Compound, Symmetry, Case, Functional, Remark, Result, observed
wurtzite CdTe, P63mc, -, DFT (PBEsol), -, cell volume per atom 34 Å3/atom, CdTe (F-43m): volume 34.01 Å³/atom (diffraction)
ordered GaAs₀.₅Sb₀.₅, "R3m, no. 160", -, DFT (PBEsol), -, formation energy from the elements -0.2 eV/atom, -
CuZnO2, P4/nmm, -, DFT (PBEsol), -, density of states N(E) averaged over approximately EF ± 0.4 eV 0.301 states/eV per atom, -
TiNiSi₂, "P4/mmm, no. 123", +3% biaxial strain in the (001) plane, PET-OMat-S (machine-learned potential), -, elastic strain energy 13.65 meV/atom; ⟨σ∥⟩ (tension positive) 5.425 GPa, -
Ga₃YN₄, "P4̄3m, no. 215", -, DFT (PBE), -, theoretical electronic band gap 1.4 eV, -
ordered Al₀.₅Ga₀.₅N, "P3m1, no. 156", -, DFT (PBEsol), -, formation energy from the elements -1.0 eV/atom, -
ordered Sn₁.₅Ge₀.₅C, "P3m1, no. 156", -, DFT (PBEsol), -, D_calc 6.476 g/cm^3; average nearest-neighbor distance 2.324 Å; lattice constant a 3.534 Å; unit-cell parameter c 21.47 Å; average distance from the Sn site to the atoms in its nearest-neighbour shell 2.328 Å, -
ordered HfSn₀.₅Si₀.₅O₄, "I4̄m2, no. 119", +3% biaxial strain in the (001) plane, DFT (PBE), doubtful, εs 37, -
δ-WN, P-6m2, +0.75% uniaxial strain along [11-20], DFT (PBE), -, lattice constant a 2.871 Å; unit-cell parameter c 2.895 Å; D_calc 15.83 g/cm^3; average nearest-neighbor distance 2.199 Å; shortest center-to-vertex distance in the W coordination polyhedron 2.199 Å; longest center-to-vertex distance in the W coordination polyhedron 2.205 Å, "unstrained WN (P-6m2): a = 2.89, c = 2.83 Å (diffraction); unstrained WN (hexagonal, P-6m2): density 15940 kg/m³"
ordered Mg₀.₅Zn₀.₅GeO₃, "R3, no. 146", on the lattice of MgZnSi2O6, DFT (PBEsol), -, average nearest-neighbor distance 1.845 Å; average nearest-neighbor distance at the 6-coordinate Ge site 1.864 Å, -
ordered Hf₀.₅Zr₀.₅Se₂, "Cmmm, no. 65", at 4 GPa, PET-MAD-S 1.6 (machine-learned potential), -, cell volume per atom 25 Å3/atom, -
CuCrTiS₄, "Ima2, no. 46", -, BLYP, -, highest spin magnetic moment among all atomic sites 2.800 μ_B, -
Hf₃SnO₈, "P4̄3m, no. 215", -, revTPSS, -, cell volume per atom 11 Å3/atom, -
RuVO₄, "P2₁/c, no. 14", -, LAK, -, theoretical electronic band gap 0.0 eV, -
CaGa₂Se₄, "I4̄, no. 82", -, DFT-LDA, -, lowest zone-center optical phonon frequency (negative if imaginary) 74.74 cm⁻¹, -
AsSbSeTe₂, -, freestanding sheet, HSE06 hybrid DFT, doubtful, electron affinity χ 4.0 eV, -